DFT results

Task: estimate the r²SCAN+D3(BJ) result for a vanadium-on-Ti substitution in cesium hexafluorotitanate(IV) in Fm-3m (1 in 4) (remark: doubtful: the run may have ended in a false, metastable or unconverged electronic or spin state).
Answer: calculated widest gap near the Fermi level 3.994 eV and calculated gap between filled and empty levels 0.000 eV

Q: What does HSEsol give for a neutral Cl interstitial in LiZnCl3 in C2/m (30-atom cell)?
A: The calculated widest gap near the Fermi level is 3.434 eV, the calculated gap between filled and empty levels is 1.893 eV, the net spin moment of the cell is 1 μB and the largest spin moment on one atom is 0.458 μB.

Task: estimate the SOGGA11-X result for a Si_As center (site 1 of 2) in ordered CdGeP0.5As1.5 in C2 (1 in 12) (remark: doubtful).
Answer: calculated widest gap near the Fermi level 1.597 eV and calculated gap between filled and empty levels 1.597 eV

Task: estimate the vdW-DF3-opt2 result for a Sn_Ge center (9-fold site) in Ge5Pt5Ta4 in P1 (1 in 10).
Answer: calculated widest gap near the Fermi level 1.030 eV and calculated gap between filled and empty levels 1.030 eV

In the lab, Rb2MnCl4 (I4/mmm) shows an ordered moment of 4.4 μB (tetragonal, for Mn, 4.2 K).
Task: estimate the RS-DDH result for dirubidium manganese tetrachloride in I4/mmm.
Answer: calculated widest gap near the Fermi level 6.606 eV, calculated gap between filled and empty levels 6.606 eV and largest spin moment on one atom 4.607 μB

Task: estimate the PBEsol+U result for a W_Cr center (site 2 of 2) in AgCr2O8Sc in I-4m2 (1 in 6).
Answer: calculated widest gap near the Fermi level 0.683 eV and calculated gap between filled and empty levels 0.683 eV

Task: estimate the HSE result for BaCdOPo in P6_3mc.
Answer: calculated widest gap near the Fermi level 1.512 eV and calculated gap between filled and empty levels 1.512 eV

As measured, undoped Pb3O4 (P42/mbc) has a band gap of 2.1 eV (powder, optical).
Q: What does HSE give for a Mo_Pb center (3-fold site) in minium (lead tetroxide) (1 in 12)?
A: The calculated widest gap near the Fermi level is 2.062 eV and the calculated gap between filled and empty levels is 2.062 eV.

Task: estimate the GGA-PBEsol result for a Bi_Zn center in lithium niobate-type zinc metagermanate (1 in 8).
Answer: calculated widest gap near the Fermi level 1.158 eV and calculated gap between filled and empty levels 0.000 eV

Q: What does HSE give for Fe substituting for Si in Bi2Si3O9 in P63/m (1 in 6)?
A: The calculated widest gap near the Fermi level is 1.891 eV, the calculated gap between filled and empty levels is 1.537 eV, the net spin moment of the cell is 4 μB and the largest spin moment on one atom is 3.458 μB.

Task: estimate the r²SCAN0 result for a neutral Se-on-Te antisite (site 1 of 4) in MgCd7Se4Te4 in P3m1 (48-atom cell).
Answer: calculated widest gap near the Fermi level 2.067 eV and calculated gap between filled and empty levels 2.067 eV

Q: What does HSE give for a neutral F vacancy (next to 1 V) in Na2NiVF7 in Imma (44-atom cell) (remark: not the ground state; doubtful)?
A: The calculated widest gap near the Fermi level is 2.533 eV.